Computed values

formula, space group, method, remark, top zone-centre optical mode [cm^-1], expt.
Co₃ZrB₂, "P6/mmm, no. 191", GGA-PBEsol, without LO-TO splitting, 677, -
Al₂O₃, "R3m, no. 160", SevenNet-l3i5 (machine-learned potential), without LO-TO splitting, 814, "Al2O3 (corundum, R-3c): highest zone-centre phonon = 751 cm⁻¹ (ceramic, Raman backscattering)"